First-principles data

bct Sn [I4/mmm, #139] by PET-MAD-S 1.6 (machine-learned potential) → volume 27.0 Å^3/atom; vs expt.: volume 29.51 Å³/atom (diffraction)
Ba2Ag5LaSe5S [Cm, #8], -1% biaxial strain parallel to (010) by PET-OMat-S (machine-learned potential) → E(ε) − E(0) 1.343 meV per atom, average in-plane stress (tensile positive) -0.814 GPa